Simulation summary

| Compound | Symmetry | Case | Functional | Remark | Result | experimental value |
|---|---|---|---|---|---|---|
| AgAl | Amm2 | - | DFT-HSE06 | - | density of states within about 0.2 eV of the Fermi energy 0.182 states/eV per atom | - |
| MgYCuP2 | P3m1, no. 156 | - | DFT-r2SCAN | - | electron band mass 0.45 m0 | - |
| Al2InGa2As5 | Cm | +2.4% biaxial strain in the (010) plane, other dimensions held | DFT (LDA) | doubtful: the gap is so narrow that the bands may be crossed or inverted | calculated electronic band gap 0.12 eV | - |
| potassium niobate | R-3, no. 148 | - | DFT-HSE06 | - | calculated direct gap Eg,dir 5.593 eV | - |
| WMo5 | C2/m, no. 12 | - | DFT-PBEsol | - | density of states within about 0.2 eV of the Fermi energy 0.583 states/eV per atom | - |
| Hg3ZnSTe3 | R3m, no. 160 | - | DFT-r2SCAN | - | V/N 31.1 Å3/atom | - |
| Mo3Rh | P63/mmc, no. 194 | in the Ru3Rh lattice | DFT-HSE06 | - | calculated electronic band gap 0.00 eV | - |
| BaO | P42/mnm | - | B3LYP | - | calculated direct gap Eg,dir 3.506 eV | BaO (NaCl type, Fm-3m): smallest direct gap 3.98 eV (single crystal, 2 K, direct gap at X point) |
| Sc2N | P63mc, no. 186 | - | r2SCAN+D3(BJ) | - | V/N 15.8 Å3/atom | - |
| SrMoO4 | Cmcm | - | BEEF-vdW | - | calculated direct gap Eg,dir 3.952 eV | - |
| B4CO4 | I-4 | - | SevenNet-l3i5+D3(BJ) (machine-learned potential) | - | bulk modulus K 251 GPa | - |
| CsRb2InBr4 | P2/m, no. 10 | - | PET-MAD-S 1.6 (machine-learned potential) | - | formation enthalpy -1.76 eV atom⁻¹ | - |
| NaLiCdO2 | P3m1, no. 156 | -3% equibiaxial strain in (11-20) | r2SCAN+D4 | - | strain-induced change in total energy 9.519 meV atom⁻¹; mean biaxial stress (tension positive) -4.314 GPa | - |
| AcF2I | P-3m1, no. 164 | -0.8% [1-100] uniaxial strain | rVV10 | - | lowest zone-centre optic mode frequency (negative when imaginary) 34.51 cm^-1 | - |
| InGa2AsSb2 | P3m1 | -3% biaxial strain in the (10-10) plane | PBEsol+D3 | - | density of states within about 0.2 eV of the Fermi energy 0.058 states/eV per atom | - |
| zinc telluride | F-43m, no. 216 | shear strain of +2.25% between the [001] and [110] directions | DFT (LDA) | doubtful | orientationally averaged electronic relative permittivity εr,∞ 9.170; zero-frequency electronic refractive index (directional average) 3.028 | unstrained ZnTe (cubic, point group -43m, F-43m): refractive index 2.93 (single crystal, at 690 nm); unstrained ZnTe (sphalerite, F-43m): electronic permittivity 7.28 |
| SrCaZnTeO6 | Cm, no. 8 | - | HLE16 | - | electron band mass 0.49 m0 | - |
| Cu3Au-type Mn3Ge | - | - | optB86b-vdW | - | density of states within about 0.2 eV of the Fermi energy 1.175 states/eV per atom; ⟨vF⟩ 1.815 10⁵ m/s; near-EF spin polarization 58.66 %; maximum spin magnetic moment on a single atom 1.681 μ_B | ordered moment 0.87 μB (powder, for Mn, saturation magnetisation per Mn) |
| RbK2LaBr6 | R3, no. 146 | in the RbK2LaI6 lattice | HSE06+BSE | doubtful | EB of the lowest-lying direct exciton 2.251 eV; refractive index at 589 nm including excitonic effects 1.733 | - |
| Zr3ScAg4 | I4mm, no. 107 | - | DFT-PBEsol | - | formation enthalpy -0.18 eV atom⁻¹ | - |
| Ba2SrPbTe4 | P2/m, no. 10 | - | vdW-DF-cx | doubtful | electron band mass 0.26 m0 | - |
| Cs2GeF2Cl4 | I4/mmm, no. 139 | - | DFT-r2SCAN | - | formation enthalpy -2.09 eV atom⁻¹ | - |
| GdBr2I | Cmcm, no. 63 | - | DFT-PBEsol | without LO-TO splitting | highest-frequency Γ mode without LO–TO splitting 166 cm^-1 | - |
| CsLu2F7 | Cmmm, no. 65 | - | DFT-PBEsol | - | V/N 16.7 Å3/atom | - |